Simulation summary

## Ti3NbC4 [Cmmm]
r²SCAN results
G: 208 GPa
elastic modulus (E): 499 GPa
measured: Ti0.75Nb0.25C (alloy, Fm-3m): Young's modulus 497 GPa (nanoindentation)